First-principles data

| formula | symmetry | case | functional | remark | result | experimental value |
|---|---|---|---|---|---|---|
| MoCo | P4/mmm, #123 | - | LDA | - | net magnetic moment μ 0.6 μB per atom | - |
| Ge2AsF | Pmn21, #31 | - | LDA | doubtful: the gap is so narrow that the bands may be inverted | orientationally averaged effective hole mass (harmonic average) 0.488 m_0 | - |
| hexagonal-diamond germanium | - | - | GFN1-xTB (tight binding) | - | bulk modulus K 70 GPa | Ge (diamond cubic, Fd-3m): bulk modulus = 75.8 GPa |
| GeSc2Se2Te2 | Imm2 | - | PET-OMAD-S (machine-learned potential) | - | E_form -1.0 eV atom⁻¹ | - |
| ScFe5 | P6/mmm, #191 | at 2 GPa | PBE | - | N(E) within ~0.2 eV of E_F 0.902 states/eV per atom; spin polarization ratio near the Fermi energy 12.26 %; maximum local spin moment 1.972 Bohr magnetons | - |
| ordered Sc0.5Al0.5N | P3m1, #156 | +1.5% uniaxial strain along [0001], other dimensions held | r2SCAN | - | avg. NN distance r_NN 1.948 angstrom; shortest center-to-vertex distance in the Al coordination polyhedron 1.886 angstrom; longest Al bond length in the first coordination shell 1.987 angstrom | - |
| InGaSSe | P-6m2 | - | r2SCAN+rVV10 | - | orientationally averaged effective hole mass (harmonic average) 0.487 m_0 | - |
| ordered Si2.5Ge0.5P4 | Pm, #6 | - | PBE | - | E_form 0.0 eV atom⁻¹ | - |
| AgCuPdSb | F-43m, #216 | - | r2SCAN | - | theoretical density 9.871 g/cm³; avg. NN distance r_NN 2.795 angstrom; lattice parameter along the a axis 6.454 angstrom; average distance from the Sb site to its 8 nearest neighbors 2.795 angstrom | - |
| Ga2AlP3 | P3m1 | +1.2% biaxial strain in the (0001) plane | MACE-MPA-0+D3(BJ) (machine-learned potential) | - | V/N 21 Å³/atom | - |
| LaBCO | Pmmm, #47 | - | vdW-DF2 | doubtful | N(E) within ~0.4 eV of E_F 0.339 states/eV per atom | - |
| Al3P2As | P3m1, #156 | - | PBEsol | - | E_form -0.5 eV atom⁻¹ | - |
| ordered AlAs0.5Sb0.5 | P-4m2, #115 | - | revPBE | - | orientationally averaged effective hole mass (harmonic average) 0.175 m_0; G_Hill 33.26 GPa; VRH Young's modulus 82.90 GPa; second-order elastic constant C11 104.6 GPa; second-order elastic constant C12 20.04 GPa | - |
| B2 LuIr | Pm-3m | +1% biaxial strain in the (001) plane, other dimensions held | r2SCAN | doubtful | N(E) within ~0.2 eV of E_F 0.192 states/eV per atom; average v_F 2.352 10⁵ m/s | - |
| BaAl2 | Fd-3m, #227 | - | revTPSS | - | N(E) within ~0.2 eV of E_F 0.560 states/eV per atom | - |
| tungsten(IV) telluride | - | 2D slab, +3% uniaxial strain in its plane, at right angles to a shortest lattice vector, other dimensions held | PBE | - | N(E) within ~0.2 eV of E_F 0.193 states/eV per atom | - |
| AuCuSn2 | P-3m1 | - | PBEsol | - | V/N 20 Å³/atom | - |
| thallium antimony disulfide | R-3m, #166 | - | r2SCAN | - | V/N 26 Å³/atom | TlSbS2 (P-1): volume = 26.66 Å³/atom (diffraction) |
| BaPbHf2O6 | P4/mmm | - | TPSS | - | calculated VBM–CBM gap 3.6 eV | - |
| CoTi2 | Fm-3m, #225 | - | LDA | - | V/N 15 Å³/atom | CoTi2 (Fd-3m): volume = 12.70 Å³/atom (diffraction) |
| titanium orthosilicate | F-43m, #216 | - | rigid-ion Morse (force field) | - | V/N 20 Å³/atom | - |
| lead diphosphate | P21/c, #14 | +3% biaxial strain in the (001) plane | PBE | - | calculated VBM–CBM gap 3.8 eV | - |
| CsCu2Br3 | Cmcm, #63 | - | r2SCAN | - | lattice parameter along the a axis 9.674 angstrom; length of lattice vector b 12.63 angstrom; c 5.771 angstrom; theoretical density 4.708 g/cm³; avg. NN distance r_NN 2.670 angstrom; shortest center-to-vertex distance in the Cs coordination polyhedron 3.674 angstrom | a = 9.871, b = 12.348, c = 5.813 Å (diffraction, on the paper's own axes) |
| rocksalt scandium(III) nitride | Fm-3m, #225 | +3% biaxial strain in the (001) plane, other dimensions held | PBE | - | E_strain 28.18 meV per atom; average in-plane stress (σ_xx + σ_yy)/2 (tensile > 0) 12.15 GPa | - |
| CoPd | P-6m2 | - | MACE-MPA-0 (machine-learned potential) | - | E_form 0.1 eV atom⁻¹ | - |
| Sc2Ti2O7 | C2/m, #12 | +1.5% uniaxial strain along [100] | rigid-ion Morse (force field) | - | E_strain 1.151 meV per atom; uniaxial tensile stress (negative in compression) 1.832 GPa | - |
| ordered Hf0.5Zr0.5N | Cm, #8 | - | PBE | - | N(E) within ~0.4 eV of E_F 0.306 states/eV per atom; relative energy vs. C2/m ordering -2.079 meV per atom | - |
| ordered Cs0.75Rb0.25Cl | Cmmm, #65 | +1% uniaxial strain along [010] | PBE | - | lattice parameter along the a axis 8.290 angstrom; length of lattice vector b 16.76 angstrom; c 4.141 angstrom; theoretical density 3.614 g/cm³; avg. NN distance r_NN 3.566 angstrom; shortest center-to-vertex distance in the Cl coordination polyhedron 3.546 angstrom | - |
| InAlO3 | R32, #155 | +3% uniaxial strain along [1-100], other dimensions held | PBEsol | - | E_strain 9.457 meV per atom; uniaxial tensile stress (negative in compression) 9.695 GPa | - |
| Nb3W2Mo | P3m1, #156 | +1.6% uniaxial strain along [11-20] | PBE | - | lattice parameter along the a axis 4.570 angstrom; c 5.574 angstrom; theoretical density 12.10 g/cm³; avg. NN distance r_NN 2.769 angstrom; shortest center-to-vertex distance in the W coordination polyhedron 2.766 angstrom; longest W bond length in the first coordination shell 2.827 angstrom | - |
| Li2FeO3 | Cmc21, #36 | - | PBEsol | - | theoretical density 3.088 g/cm³; avg. NN distance r_NN 1.810 angstrom; lattice parameter along the a axis 8.996 angstrom; length of lattice vector b 5.599 angstrom; c 5.027 angstrom; average distance from the Li site to its 4 nearest neighbors 1.973 angstrom | - |
| NaNbS3 | R3c, #161 | - | PBEsol0 | - | calculated VBM–CBM gap 2.0 eV | - |